Computed values

Ca2PF [Pmmn, no. 59]; r2SCAN; density: 2.55 g/cm³; energy above competing phases: 23 meV/atom; cohesive energy: 4.52 eV/atom
Hf4SiN3 [P63/mmc]; PBEsol; formation energy: -1.55 eV/atom
MgZnTeS [P3m1]; r2SCAN; computed band gap: 2.16 eV
Sc3Sb2Se [Immm, no. 71]; the Boltzmann equation for a metal (on r²SCAN's electron-phonon coupling, with PBEsol's spin-orbit correction); mean free path of electrons at 300 K in r2SCAN, with any correction for spin-orbit coupling: 8.9 nm; phonon-limited resistivity at 300 K in r2SCAN, with any correction for spin-orbit coupling: 24.59 μΩ cm; resistivity at 300 K of a square wire 8 nm wide in r2SCAN, with any correction for spin-orbit coupling: 38.8 μΩ cm; Drude lifetime of the electrons at 300 K in r2SCAN, with any correction for spin-orbit coupling: 14.5 fs; ratio of the highest to the lowest resistivity by direction: 1.08; phonon-limited resistivity at 300 K along the best direction: 23.62 μΩ cm
Rb2Ag3In [Pmma, no. 51]; r2SCAN; formation energy: -0.06 eV/atom
Rb4HfO4 [P21/c]; r2SCAN; volume: 22.8 Å³/atom
Ag2SiTe2Se [Cmc21, no. 36]; r²SCAN+rVV10; bulk modulus: 49 GPa
dipotassium sulfite (K2SO3) [P-3m1, no. 164]; phonons at Γ and the response to a field (r²SCAN); static permittivity, as AMSET was given it: 6.9; polar phonon's effective energy: 30 meV
LaIrIn4 [Cmcm]; r²SCAN+rVV10; density: 9.30 g/cm³; energy above competing phases: -8 meV/atom; cohesive energy: 4.31 eV/atom; states at Fermi level: 0.33 per eV per atom
(130) Zr3HgO surface [Cmcm, no. 63]; r²SCAN+rVV10; work function: 3.79 eV
(310) Mg2HgTe3 surface [Imm2, no. 44]; r2SCAN; surface energy: 0.36 J/m2
(10-12) Hf2CuGa3 surface [P3m1, no. 156]; r2SCAN; surface energy: 1.58 J/m2
Ta4N5 [I4/m, no. 87]; r²SCAN+rVV10, from the optical spectrum; plasma energy of the free electrons: 5.38 eV
WMo2O6 [P42/mnm, no. 136]; PBEsol+U, on the structure from r²SCAN+U, of the electrons alone, at long wavelengths; birefringence: 0.058; refractive index: 2.601
CsHgI3 [Pmma, no. 51]; r²SCAN+rVV10; electrons' distance to the next band at their edge: 0.33 eV; holes' least distance to the next band, among the states near their edge: 0.00 eV; hole mass in the lightest direction: 2.43 mₑ; hole mass in the heaviest direction: 5.35 mₑ; distance from the holes' edge to the other spin's: 0.00 eV; holes' distance to the next band at their edge: 0.05 eV
InAsS3 [Cmc21, no. 36]; HSE06+D3; highest vibration at Γ, without the longitudinal shift, in HSE06: 362 cm⁻¹; scattering efficiency of the strongest Raman line above 50 cm⁻¹ in HSE06: 5468.7 10⁻⁹ per cm and steradian; share of the strongest Raman line in the spectrum's area, in HSE06: 20 %; scattering efficiency of all the Raman lines above 50 cm⁻¹, longitudinal ones aside, in HSE06: 27267.7 10⁻⁹ per cm and steradian
Au2Cd3 [P-3m1], (02-21) surface; r2SCAN (remark: perhaps lowered by a distortion); surface energy: 0.74 J/m2
Ca2W3O8 [Cm]; r²SCAN+rVV10; formation energy: -2.57 eV/atom
Zr3GeN [Cmcm, no. 63]; r2SCAN; net magnetic moment: 0.00 μB/atom
LaPd3Se4 [Pm-3n]; r²SCAN+rVV10; bulk modulus: 96 GPa
Ba2InGaO5 [Imma, no. 74]; r2SCAN; bulk modulus: 111 GPa
Pd7Se2 [P21/c]; PBEsol; volume: 15.3 Å³/atom; vs experiment: volume 15.46 Å³/atom (diffraction)
Sb8Se3 [R-3m], gap: HSE06, wavelength: 248, period: 100, width: 30, height: 150; Meep, on r²SCAN; wire-grid extinction ratio at 248 nm: 17.1 dB; wire-grid transmittance at 248 nm: 46 %
Cs4V2O7 [C2/m, no. 12]; r²SCAN+rVV10; net magnetic moment: 0.00 μB/atom